{"formula": "Co8Ni5B4", "sg": "Cmmm", "xc": "DFT (PBE)", "net spin moment [μB/atom]": 0.57}
{"formula": "YCrO3", "sg": "Pm-3m", "case": "on the lattice of YTiO3", "xc": "DFT (PBEsol)", "maximum site-projected spin moment [μB]": 2.630, "observed": "unstrained YCrO3 (Pnma): ordered moment = 2.96 μB (for Cr, 4.2 K)"}
{"formula": "Cu2AlGaO4", "sg": "P-31m", "xc": "DFT (PBEsol)", "electron effective mass [m0]": 0.57}
{"formula": "TiTa", "sg": "Cmmm", "case": "+2% equibiaxial strain in (001)", "xc": "DFT (PBEsol)", "lowest optical phonon frequency at Γ (imaginary shown as negative) [1/cm]": -68.55}
{"formula": "4H-Ag", "sg": "P63/mmc", "xc": "PW91", "computed band gap [eV]": 0.00, "observed": "Ag (Fm-3m): band gap = 0 eV (a metal, no gap)"}
{"formula": "PdNi2", "sg": "Immm", "xc": "DFT (PBEsol)", "average volume per atom [Å^3/atom]": 11.9}
{"formula": "MgCd2", "sg": "Fd-3m", "case": "cell parameters taken from MgZn2", "xc": "PET-OMAD-S (machine-learned potential)", "G_VRH [GPa]": 69.67, "Hill-averaged Young's modulus [GPa]": 189.1, "second-order elastic constant C11 [GPa]": 277.9, "second-order elastic constant C12 [GPa]": 190.9, "second-order elastic constant C44 [GPa]": 95.52, "Poisson's ratio νH in the Hill approximation": 0.357}
{"formula": "wurtzite BP", "case": "-1% equibiaxial strain in (0001)", "xc": "RPBE", "computed band gap [eV]": 0.94, "observed": "unstrained BP (adamantine, F-43m): band gap = 2.0 eV (300 K)"}
{"formula": "TaN", "sg": "P63/mmc", "case": "cell parameters taken from MoN", "xc": "DFT (PBE)", "density of states within about 0.2 eV of the Fermi energy [states/eV per atom]": 0.207}
{"formula": "CdSc2SnO6", "sg": "P-6m2", "case": "at 3 GPa", "xc": "DFT (r2SCAN)", "ΔV/V [%]": -2.219}
{"formula": "NbWMo2S8", "sg": "Cm", "xc": "PBE+D3(BJ)", "min. W–1NN distance [Å]": 2.393, "d_max from W to its first coordination shell [Å]": 2.408}
{"formula": "InGa5P3As3", "sg": "Pm", "xc": "GFN1-xTB (tight binding)", "G_VRH [GPa]": 30.78, "Hill-averaged Young's modulus [GPa]": 79.77}
{"formula": "Ge4Sn", "sg": "I-4m2", "xc": "DFT (PBEsol)", "density of states within about 0.2 eV of the Fermi energy [states/eV per atom]": 0.059}
{"formula": "Sn2SSe3", "sg": "P3m1", "xc": "PBE+rVV10L", "remark": "doubtful: it includes the strain energy of another functional's geometry", "E_form [eV/atom]": -0.37}
{"formula": "In4Al4As3Sb5", "sg": "Pmm2", "case": "cell parameters taken from In4Ga4As3Sb5", "xc": "DFT (PBEsol)", "mean NN distance [Å]": 2.621, "average nearest-neighbor distance at the 4-coordinate Al site [Å]": 2.605}
{"formula": "WTiO4", "sg": "Cmmm", "case": "-1% biaxial strain in the (010) plane", "xc": "PET-OMat-S (machine-learned potential)", "remark": "doubtful: it relaxed to a cell whose proportions differ from the given one's by over 8%", "elastic strain energy [meV/atom]": 3.283, "mean in-plane stress (negative in compression) [GPa]": -4.779}
{"formula": "PtPd2Ni", "sg": "Pmm2", "xc": "DFT (PBE)", "density of states within about 0.2 eV of the Fermi energy [states/eV per atom]": 1.570, "⟨vF⟩ [10⁵ m/s]": 2.521, "spin polarization near EF [%]": -45.19, "maximum site-projected spin moment [μB]": 0.866}
{"formula": "ZrWO2", "sg": "P-6", "case": "at 4 GPa", "xc": "DFT (PBE)", "lattice parameter a [Å]": 4.918, "cell length c [Å]": 6.812, "ρ_calc [g cm⁻³]": 10.72, "mean NN distance [Å]": 2.157, "min. W–1NN distance [Å]": 2.221, "d_max from W to its first coordination shell [Å]": 2.267}
{"formula": "HfNb2TiO8", "sg": "Pm", "case": "[100] axis strained by +2.4%, remaining dimensions unchanged", "xc": "DFT (PBEsol)", "computed band gap [eV]": 0.00}
{"formula": "wurtzite AlN", "xc": "PBEsol+D3(BJ)", "computed Eg (direct) [eV]": 4.219, "observed": "band gap = 6.2 eV (wurtzite, 298 K)"}
{"formula": "Sc3AlN4", "sg": "P-43m", "case": "[110] axis strained by +1.5%, remaining dimensions unchanged", "xc": "GW (G₀W₀@PBE)", "computed band gap [eV]": 3.44}
{"formula": "WS2", "case": "sheet", "xc": "HSE06@PBE", "IP [eV]": 5.88}
{"formula": "ReMoO6", "sg": "P4/mmm", "xc": "DFT (PBEsol)", "average volume per atom [Å^3/atom]": 13.5}
{"formula": "Ba3Sn2Te7", "sg": "I4/mmm", "case": "at 2 GPa", "xc": "DFT (LDA)", "computed band gap [eV]": 0.00}